ordered In₀.₂₅Ga₀.₇₅Te₀.₂₅S₀.₇₅ (space group P3m1, #156), substitutional Zn on the Ga site (Zn_Ga) (site 1 of 3), 1-in-12 replacement / rVV10 (remark: doubtful) / cell spin magnetic moment 0.306 μB / highest spin moment of any atom 0.028 μB
IrZr₆Sb₂ (space group P6̄2m, #189), substitutional As on the Sb site (As_Sb), As doping level: 16.7% / BEEF-vdW / density of states within about 0.4 eV of the Fermi energy 0.817 states/eV per atom
BaCuSbSe3 (space group P-1), Sn substituting for Sb, 1 in 6 / HSE06 (remark: doubtful: it includes the strain energy of another functional's geometry) / energy of substitution 0.10 eV
Au8CuIn2 (space group Immm), (001) surface, 11.8 Å film / r2SCAN / surface formation energy 0.85 J m⁻²
TlCaSbCl₆ (space group P312, #149), neutral Sb self-interstitial (Sbᵢ), 27-atom supercell, referenced to the pure elements / r2SCAN / defect formation energy 2.03 eV
HfS2 (space group R-3m), sheet, 1 layer / evGW0@PBEsol / calculated VBM–CBM gap 2.85 eV [experiment: bulk HfS2 (P-3m1): band gap 1.7 eV]
Al₃Ag (space group P4/nmm, #129), (100) slab, d_slab = 7.2 Å / LDA / work function Φ 4.33 eV
D022 niobium trialuminide, substitutional Cd on the Nb site (Cd_Nb), Cd doping level: 6.25% / PBEsol / density of states within about 0.4 eV of the Fermi energy 0.226 states/eV per atom
orthorhombic LaYO3 (space group Pnma), (100) surface, 6.0 Å film / HSE06 / IP 6.01 eV
NiPt₂Co (space group I4/mmm, #139) / MVS / magnetic moment 0.98 μ_B/atom
FeSrBa₂O₆ (space group I4/m, #87), (100) slab, d_slab = 5.9 Å / r2SCAN / IP 4.03 eV
In₄AuPdSr₂ (space group Amm2, #38) / HSE06 / density of states within about 0.4 eV of the Fermi energy 0.342 states/eV per atom
Ca5Zn4Ga (space group P4/mmm) / HSE06 / density of states within about 0.2 eV of the Fermi energy 0.520 states/eV per atom
In5Ga2Sn4 (space group C2/m), Ge substituting for Sn (8-fold site), 1 in 12 / PBEsol / density of states within about 0.4 eV of the Fermi energy 0.453 states/eV per atom
ordered BaLaSb₀.₅As₀.₅ (space group Cmcm, #63) / PET-OMat-S (machine-learned potential) / average volume per atom 36.6 Å³ per atom
Ta₄Zr (space group I4/m, #87), substitutional Sc on the Ta site (Sc_Ta), 1-in-20 replacement / r2SCAN / density of states within about 0.4 eV of the Fermi energy 1.279 states/eV per atom